Computed values

BiIn3O6 [R3], neutral In vacancy (site 3 of 3), 30-atom cell, from the pure elements by PBEsol → defect formation energy 5.18 eV
Mg2AlTaO6 [Fm-3m] by PBE → energy of formation -2.48 eV per atom
TaMoS$_2$Se$_2$ [No. 187], P$_{\mathrm{S}}$, 1 of 8 replaced by PET-MAD-S 1.6 (machine-learned potential) (remark: doubtful: it includes the strain energy of another functional's geometry) → substitution energy 1.95 eV
W$_2$MoS$_4$Se$_2$, Fe$_{\mathrm{W}}$ (next to 6 S) in a sheet, x_Fe = 16.7% by PBEsol → work function 4.73 eV
Ge [Ia-3], (110) surface, 7.4 Å film, hydrogen-capped by PBEsol → theoretical band gap 0.58 eV
Sn2Si4C5Ge [Cm], neutral C vacancy (site 4 of 5), 36-atom cell by PBEsol → density of states within about 0.4 eV of the Fermi level 0.043 states/eV per atom
clausthalite (PbSe), (001) face, 15.6 Å slab by rSCAN → theoretical smallest direct gap 0.997 eV [expt.: bulk PbSe (rocksalt, Fm-3m): smallest direct gap 0.29 eV (300 K)]
ScInGa$_2$B$_4$N$_8$ [No. 5] by PBEsol → density 5.374 g/cm³, mean distance to the nearest neighbour 1.703 Å, lattice constant a 6.154 Å, lattice constant b 7.445 Å, lattice constant c 6.131 Å, β of the conventional cell 90.03 °
low cristobalite (SiO$_2$), (001) face, 5.3 Å slab by PBE → ionization potential 7.95 eV [expt.: SiO2 (amorphous): ionisation energy 9.4 eV]
Pb2SeTe [R-3m], (11-20) surface, 8.9 Å film by PET-OMat-S (machine-learned potential) → surface energy 0.21 J/m²
ScNbB$_2$ (scandium niobium boride) [No. 31], neutral v$_{\mathrm{B}}$ (site 2 of 2), calculated in a cell of 32 atoms by r2SCAN → density of states within about 0.4 eV of the Fermi level 0.528 states/eV per atom
RhCo intermetallic [No. 59], (100) face, 9.1 Å slab by r2SCAN (remark: doubtful) → work function 4.47 eV
wurtzite MgO [P63mc] by MACE-MPA-0+D3(BJ) (machine-learned potential) → energy of formation -2.84 eV per atom [expt.: MgO (periclase): formation enthalpy -143.81 kcal/mol, or -3.1181 eV/atom (single crystal, 298.15 K, macrocrystal)]
HfZrTi2O8 [Cm], Pd substituting for Ti (6-fold site), 16.7% Pd by RPBE → theoretical widest gap near the Fermi level 1.569 eV, theoretical gap between filled and empty levels 1.569 eV
TeSe [No. 3], neutral Se$_{\mathrm{Te}}$ (next to 1 Se and 1 Te), supercell size: 24 atoms, chemical potential limit: Se-rich by PET-MAD-S 1.6 (machine-learned potential) (remark: doubtful: it includes the strain energy of another functional's geometry) → defect formation energy -0.03 eV
anatase TiO$_2$ [No. 141], neutral v$_{\mathrm{Ti}}$, calculated in a cell of 30 atoms by HSEsol → theoretical widest gap near the Fermi level 2.329 eV, theoretical gap between filled and empty levels 0.000 eV, net spin moment of the cell 4 μB, largest spin moment on one atom 0.638 μB [expt.: undoped TiO2 (anatase, I41/amd): band gap 3.2 eV]
B2 AuMg [No. 221], (110) face, 18.4 Å slab by PBE+D3 (remark: doubtful: it includes the strain energy of another functional's geometry) → surface energy 1.54 J/m²
GeSb$_2$SeTe$_3$, neutral v$_{\mathrm{Te}}$ (next to 3 Ge and 3 Sb) in a sheet, calculated in a cell of 28 atoms by PBE0@PBE (remark: doubtful) → electron affinity 5.03 eV
thortveitite-type In$_2$Ge$_2$O$_7$ [No. 12] by r2SCAN+D3(BJ) → theoretical band gap 2.67 eV [expt.: band gap 4.43 eV]
HfZrBr4Cl4 [P2] by r2SCAN → theoretical band gap 3.27 eV
InGaSeTe [No. 5], (100) face, 4.2 Å slab by HSE06@PBE → theoretical smallest direct gap 2.145 eV
RbAsF$_6$ [No. 148], (11-20) face, 7.8 Å slab by RPBE → ionization potential 9.31 eV
Sn$_3$Si$_8$Ge [No. 157] by MACE-MPA-0 (machine-learned potential) → shear modulus (Hill average) 32.44 GPa, Young's modulus (Hill average) 84.21 GPa, highest zone-centre vibration of the computed cell 399.8 cm⁻¹, energy of mixing from SnGe3 and SnSi3 in the P3m1 structure 4.046 meV/atom, Poisson's ratio (Hill average) 0.298, Vickers hardness (empirical estimate) 4.899 GPa
CuAl3 [P-3m1], (10-10) surface, 7.2 Å film by PET-OMAD-S (machine-learned potential) → surface energy 0.77 J/m²
InAl$_2$AsSb$_2$ [No. 156], (11-20) face, 8.7 Å slab by WC → theoretical smallest direct gap 1.174 eV
SnSSe [P-6m2] by rVV10 (remark: doubtful) → density of states within about 0.4 eV of the Fermi level 0.458 states/eV per atom
wurtzite InP [P63mc] by r2SCAN+D3(BJ)-ATM → volume 25.5 Å³ per atom [expt.: InP (F-43m): volume 25.27 Å³/atom (diffraction)]
WMoSe3Te [Pmn21], sheet, 2 layers by PBE+D3(BJ) → mean distance to the nearest neighbour 2.561 Å, height between the outermost atoms 10.12 Å, mean spacing of the layers 6.549 Å
WRu$_3$O$_8$ (tungsten ruthenium oxide) [No. 47], neutral v$_{\mathrm{O}}$ (site 2 of 4), calculated in a cell of 24 atoms by r2SCAN (remark: doubtful: the cells may differ in a second way, such as a distortion that only some of them made, so their differences needn't come from the stated change) → density of states within about 0.4 eV of the Fermi level 0.653 states/eV per atom
GaAl$_3$PAs$_3$ [No. 8], (010) face, 4.0 Å slab by SevenNet-0 (machine-learned potential) → surface energy 0.50 J/m²
PtCu$_5$ intermetallic [No. 65], (010) face, 21.5 Å slab by r2SCAN → theoretical band gap 0.00 eV
Ba$_4$Pd$_8$P$_3$NSb$_4$ [No. 107] by PBE (remark: doubtful: it includes the strain energy of another functional's geometry) → energy of formation -0.53 eV per atom